## tetragonal AlZr2 [No. 140]
PBE results
density of states within about 0.4 eV of the Fermi level: 1.116 states/eV per atom

## orthorhombic IrWO4 [No. 65]
PBE results
lattice constant a: 6.605 Å
lattice constant b: 6.760 Å
lattice constant c: 3.047 Å
density: 10.74 g/cm³
mean distance to the nearest neighbour: 1.987 Å
shortest distance between two atoms: 1.942 Å

## trigonal W2Ta [No. 164], (10-10) surface, 15.8-Å-thick slab
revPBE results
work function: 4.1 eV

## t-Te, neutral vacancy (VTe), 27-atom cell, chemical potentials of the pure elements
SevenNet-l3i5+D3(BJ) (machine-learned potential) results
formation energy: 0.5 eV
experimental value: Te (P3121): vacancy formation energy 0.8 eV (single crystal, approximate, from quenched-in acceptor concentration attributed to vacancies, quenching)

## CdI2-type MgI2 [P-3m1], sheet, 4 layers
PBE+D3(BJ) results
electron affinity: 2.8 eV

## cubic Al2RhOs [No. 225], (110) surface, 12.7-Å-thick slab
PBEsol results
surface energy: 2.6 J/m²

## MnBi2Te4 [R-3m]
PET-OMat-S+D3(BJ) (machine-learned potential) results
formation energy: -0.2 eV per atom

## monoclinic Mo4S3Se2Te3 [No. 8]
r²SCAN+rVV10 results
remark: doubtful: it includes the strain energy of another functional's geometry
formation energy: -0.7 eV per atom

## C49 TiSi2 [No. 63]
PBE results
formation energy: -0.6 eV per atom
experimental value: TiSi2 (Fddd): formation enthalpy -160 kJ/mol (mass spectrometry)

## beta-Ga2O3 [No. 12], (100) surface, 18.2-Å-thick slab
HSE06@PBE results
calculated smallest direct gap: 3.652 eV
experimental value: bulk Ga2O3 (β, monoclinic, C2/m): smallest direct gap 4.76 eV

## orthorhombic NiFe7B4 [No. 38]
LDA results
remark: doubtful: it includes the strain energy of another functional's geometry
energy of mixing from Ni2B and Fe2B in the I4/mcm structure: 18.21 meV/atom

## Si2GeSn [R3m], neutral Ge vacancy, 28-atom cell
PBEsol results
density of states within about 0.4 eV of the Fermi level: 0.216 states/eV per atom

## monoclinic Nb3Ta2HfN6 [No. 6], niobium-site lead (PbNb) (site 1 of 3), 1 out of 6
PBEsol results
substitution energy: 5.9 eV

## Ge4SeS3, 2D form
HSEsol results
electron affinity: 3.1 eV

## tetragonal V3B2 [No. 127]
PBE results
density of states within about 0.2 eV of the Fermi level: 0.360 states/eV per atom

## IrPtSi2, (100) film, about 7 Å thick (on the ordered crystal's own axes), with Ru for the outermost Ir
r2SCAN results
density of states within about 0.2 eV of the Fermi level: 0.501 states/eV per atom